Calculated properties

| Formula | Symmetry | observed | Method | Remark | C44 [GPa] | VRH Poisson's ratio | Polycrystalline P-wave velocity [km/s] | Polycrystalline transverse sound velocity [km/s] | Debye temperature Θ_D from the average sound velocity [K] |
|---|---|---|---|---|---|---|---|---|---|
| ZrTiCN | P4/mmm | ZrTiCN (alloy, Fm-3m): Poisson's ratio = 0.21 (sound velocity) | MACE-MPA-0 (machine-learned potential) | - | 145.2 | 0.229 | 8.850 | 5.246 | 770.0 |
| NiAg | P-6m2 | - | EAM (force field) | - | 31.62 | 0.369 | 4.280 | 1.952 | 268.4 |
| rock-salt zinc monoxide | Fm-3m | ZnO (P63mc): longitudinal speed of sound = 6350 m/s, transverse speed of sound = 2945 m/s (single crystal, thickness shear mode), Debye temperature = 416 K; ZnO (wurtzite, P63mc): Poisson's ratio = 0.353 (single crystal, average computed from measured stiffnesses) | AM05 | doubtful: the result may have an error that comes from the set-up or the analysis | 57.03 | 0.321 | 6.026 | 3.097 | 484.8 |
| YCd3 | Fm-3m | - | r2SCAN | - | 38.45 | 0.328 | 3.557 | 1.799 | 212.2 |